Within CCSD(T), POCl₂F [Pnma] is found to have a lattice energy at the CCSD(T) level of 45.4 kJ/mol.

intermetallic Pb₃Bi [Pm3̄m] was studied in r²SCAN, where its net spin moment equals 0.00 μB/atom.

Within r²SCAN, lanthanum manganese palladium oxide (La₂MnPdO₆) [P2₁/c] is found to have a calculated VBM–CBM gap of 0.74 eV.

Within r²SCAN, wurtzite ZnSe [P63mc] is found to have a cell volume per atom of 22.8 Å^3/atom. In experiments on it, the volume is 22.39 Å³/atom (diffraction).